DFT results

DFT-PBEsol run on monoclinic In1 N6 Y5 (space group P2/m) (remark: doubtful) finished: mean electronic relative permittivity = 10.25, long-wavelength refractive index (mean over directions) = 3.201
DFT-PBEsol run on Ge3Se4O2 (space group P1), -2.4% biaxial strain in the (010) plane finished: energy relative to the unstrained cell = 5.542 meV/atom, mean in-plane stress, positive in tension = -1.629 GPa
optPBE-vdW run on tetragonal Ge1 Li2 Si1 Sr2 (space group P4mm) finished: volume = 24.7 Å³ per atom
DFT-r2SCAN run on cubic W (space group Pm-3n), ε_biax = +2.4% in the (110) plane, all other strains zero finished: density of states within about 0.2 eV of the Fermi level = 0.305 states/eV per atom, energy relative to the unstrained cell = 39.31 meV/atom, mean in-plane stress, positive in tension = 15.34 GPa
PET-OMat-S (machine-learned potential) run on trigonal Mg1 Se4 Te2 Zn5 (space group P3m1) finished: lowest optical phonon at the zone centre (negative if imaginary) = 23.68 cm⁻¹
SevenNet-l3i5 (machine-learned potential) run on Y2TiNiCu2Al3 (space group Amm2) (remark: without LO-TO splitting) finished: top optical phonon = 331 cm⁻¹
vdW-DF-cx run on AgAl4 (space group I4/mmm) (remark: doubtful) finished: density of states within about 0.2 eV of the Fermi level = 0.333 states/eV per atom
DFT-HSE06 run on orthorhombic Cu1 Nb2 Si2 (space group Immm) finished: volume = 14.5 Å³ per atom
DFT-r2SCAN run on tetragonal S4 Sn1 Ti1 (space group I-4) finished: hole mass (harmonic mean over directions) = 0.954 m_e
DFT-PBEsol run on rhombohedral Cd1 Se2 Zn1 (space group R3m), ε_biax = -2% in the (0001) plane finished: energy relative to the unstrained cell = 6.856 meV/atom, mean in-plane stress, positive in tension = -2.044 GPa
HSEsol run on tetragonal Al1 Cr2 Mn3 (space group P4/mmm), ε_biax = +3% in the (001) plane, all other strains zero (remark: without LO-TO splitting) finished: top optical phonon = 429 cm⁻¹
DFT-HSE06 run on cubic Nb1 O1 (space group Pm-3m), ε_biax = +1% in the (110) plane finished: computed band gap = 0.00 eV [measured: unstrained Nb1 O1 (Pm-3m): band gap 0 eV (a metal, no gap)]
DFT-HSE06 run on rhombohedral Al3 As1 In4 Sb6 (space group R3m) finished: energy of formation = -0.24 eV per atom
DFT-HSE06 run on NiPdZn2As2 (space group P-4m2) (remark: doubtful: the cell and its end members may not have kept one structure) finished: energy of mixing from NiZnAs and PdZnAs in the F-43m structure = -9.964 meV/atom
DFT-HSE06 run on rhombohedral Cl6 Hg1 Na2 Pb1 (space group R3) finished: computed smallest direct gap = 3.766 eV
DFT-PBEsol run on hexagonal F1 La1 S1 (space group P63/mmc) finished: volume = 18.9 Å³ per atom [measured: F1 La1 S1 (P4/nmm): volume 19.09 Å³/atom (diffraction)]
PBEsol+U run on tetragonal Ba2 Cu1 Li1 O4 (space group P4/mmm) finished: highest zone-centre vibration of the computed cell = 533.6 cm⁻¹
DFT-PBEsol run on HgSiF6 (space group R-3), on the lattice of HgGeF6 finished: lowest optical phonon at the zone centre (negative if imaginary) = 84.94 cm⁻¹, mean electronic relative permittivity = 2.444, long-wavelength refractive index (mean over directions) = 1.563, birefringence (extraordinary less ordinary index) = 0.031
DFT-r2SCAN run on InAl4PAs4 (space group Cm) finished: energy of formation = -0.59 eV per atom
DFT-r2SCAN run on monoclinic Ge1 O4 Sr2 (space group P21/m), at p = 2 GPa finished: longest distance from O to its first shell of neighbours = 1.762 Å, change in volume = -3.192 %
DFT-r2SCAN run on triclinic Br3 Cl1 Cs1 Cu2 Tl1 (space group P1) finished: computed smallest direct gap = 2.935 eV
DFT-PBEsol run on EuCuGe3 (space group I4mm) finished: volume = 18.8 Å³ per atom
DFT-r2SCAN run on tetragonal As2 Cd1 (space group I4122) finished: energy of formation = -0.15 eV per atom [measured: formation enthalpy -4.2 kcal/mol (298 K)]
SOGGA run on tetragonal As2 Mn3 O2 Sr2 (space group I-4m2) finished: volume = 16.1 Å³ per atom